{"compound": "CO", "space_group": "Pnma", "observed": "CO (P213): highest zone-centre phonon 2139 cm⁻¹ (Raman scattering)", "method": "rVV10", "remark": "without LO-TO splitting", "top optical phonon [cm⁻¹]": 2107}